LiTiPtAl in F4̄3m, No. 216 by LDA → E_form -0.87 eV/atom
Cd₂SnSiP₄ in I4̄, No. 82 by LDA (remark: doubtful) → average high-frequency dielectric constant 12.16, long-wavelength index of refraction (isotropic average) 3.487
CoPt₈ in I4/mmm, No. 139, -0.75% (001) biaxial strain by HSE03 → theoretical band-gap energy 0.00 eV
PbSi₄C₅ in I4̄, No. 82 by GFN1-xTB (tight binding) → cell volume per atom 12.1 Å^3/atom
InAlSb2 in R3m by r²SCAN → cell volume per atom 32.2 Å^3/atom
Al₈P₅Sb₃ in Pm, No. 6, +0.75% (010) biaxial strain by MACE-MPA-0+D3(BJ) (machine-learned potential) → lowest Γ-point phonon frequency excluding acoustic modes (imaginary reported as negative) 48.22 cm^-1
BaVNiP₂ in I4̄m2, No. 119, +0.8% (110) biaxial strain by HSE → net spin moment 0.21 μB/atom
orthorhombic osmium diboride, P = 1.5 GPa by r²SCAN → cell parameter a 2.871 Å, length of lattice vector b 4.678 Å, unit-cell parameter c 4.069 Å, crystallographic density Dx 12.88 g/cc, mean nearest-neighbour distance 1.934 Å, min. B–1NN distance 1.819 Å [experimental value: OsB2 (Pmmn): a = 2.873 Å (powder XRD, on the paper's own axes); OsB2 (Pmmn) at ambient pressure: density 12.828 g/cm³ (X-ray)]
RhPd in P3m1, No. 156 by WC → density of electronic states g(E) within roughly 0.2 eV on either side of the Fermi level 1.757 states/eV per atom, Fermi velocity averaged over the Fermi surface 2.716 10⁵ m/s
CdMg4S4Se in I-4m2, -4.5% biaxial strain in the (110) plane by GGA-PBEsol → total (electronic + ionic) dielectric constant 7.3
AgInSb in Ima2, No. 46 by PET-OMAD-S (machine-learned potential) (remark: without LO-TO splitting) → highest optical phonon frequency at Γ 166 cm^-1
Sc₃YO in Pm3̄m, No. 221, P = 0.5 GPa by GGA-PBEsol → cell volume per atom 19.0 Å^3/atom
Pt₄AuCu in P4/mmm, No. 123 by r²SCAN → density of electronic states g(E) within roughly 0.2 eV on either side of the Fermi level 1.159 states/eV per atom, unscreened plasma energy averaged over polarisation directions 6.214 eV, bare in-plane plasma frequency ωp,ab 6.671 eV, bare c-axis plasma frequency ωp,c 5.179 eV, product of resistivity and electron mean free path, averaged over directions 6.560 10⁻¹⁶ Ω m², in-plane ρλ product 5.905 10⁻¹⁶ Ω m²
monoclinic nickel diphosphide in C2/c, No. 15 by HSE (remark: doubtful: the step to a band edge, which was taken from another method's bands, may not hold here) → theoretical band-gap energy 1.04 eV [experimental value: band gap 0.5 eV (monoclinic, polycrystal, thermal gap extrapolated to 0 K, resistivity vs temperature)]
VPt in P2₁/m, No. 11, at the lattice parameters of VNi by HSE (remark: without LO-TO splitting) → highest optical phonon frequency at Γ 361 cm^-1
Au₃Cu₅ in Cmmm, No. 65, P = 9 GPa by r²SCAN → density of electronic states g(E) within roughly 0.2 eV on either side of the Fermi level 0.271 states/eV per atom
Y₂Sc₆O in Fm3̄m, No. 225 by HSE → theoretical band-gap energy 0.00 eV
MgHfPtZn in F4̄3m, No. 216, -0.75% (001) biaxial strain by HSE (remark: without LO-TO splitting) → highest optical phonon frequency at Γ 274 cm^-1
Zn₅S₂Se₂Te in Imm2, No. 44 by GGA-PBEsol → G_VRH 29.37 GPa, Young's modulus E in the Hill approximation 76.76 GPa, νH 0.307, longitudinal sound velocity vl (polycrystalline) 4.549 km/s, shear sound speed (polycrystalline) 2.402 km/s
L12 TaCo3 in Pm-3m by SCAN → cell volume per atom 11.5 Å^3/atom [experimental value: volume 12.36 Å³/atom (diffraction)]
Mg2LaAg2 in I4/mmm by GGA-PBEsol (remark: without LO-TO splitting) → highest optical phonon frequency at Γ 278 cm^-1
Ga₂InAsSb₂ in Imm2, No. 44, +1.5% axial strain in the [001] direction by PET-MAD-S 1.6 (machine-learned potential) → lowest Γ-point phonon frequency excluding acoustic modes (imaginary reported as negative) 50.41 cm^-1
KInS in Pnma, No. 62 by PET-OMAD-S (machine-learned potential) (remark: without LO-TO splitting) → highest optical phonon frequency at Γ 213 cm^-1
Ti₃Sn in Pm3̄m, No. 221, +0.5% axial strain in the [111] direction by HSE (remark: without LO-TO splitting) → highest optical phonon frequency at Γ 260 cm^-1
CaIn₂Sn₂ in P3̄m1, No. 164 by optB88-vdW → cell volume per atom 30.1 Å^3/atom
Hf₃TaN in Pm3̄m, No. 221 by SevenNet-0 (machine-learned potential) → lowest Γ-point phonon frequency excluding acoustic modes (imaginary reported as negative) 57.15 cm^-1
SrB₂SiS₆ in P1, No. 1 by GGA-PBEsol → total (electronic + ionic) dielectric constant 12.1
Zr2VW in R-3m by HISS → density of electronic states g(E) within roughly 0.4 eV on either side of the Fermi level 0.645 states/eV per atom, spin polarisation in the vicinity of the Fermi level -41.08 %, largest local spin magnetic moment μ_spin 2.754 μB
MgCdZn₂S₄ in P4̄2m, No. 111, -1% (001) biaxial strain by PET-OMAD-S (machine-learned potential) → ΔE vs. the undeformed cell 0.919 meV/atom, average in-plane stress (tensile positive) -0.697 GPa
MgZnCdS₃ in P1, No. 1 by HSE → E_form -1.10 eV/atom
niobium diarsenide in C2/m, No. 12, -3% (100) biaxial strain by GGA-PBEsol → theoretical band-gap energy 0.00 eV [experimental value: unstrained NbAs2 (C2/m): band gap 0 eV (a metal, no gap)]
rock-salt CdS in Fm-3m, +1% biaxial strain in the (110) plane by LDA (remark: without LO-TO splitting) → highest optical phonon frequency at Γ 147 cm^-1 [experimental value: CdS (F-43m): highest zone-centre phonon 246 cm⁻¹ (film, 4.1 nm, 100 K, in situ resonant Raman)]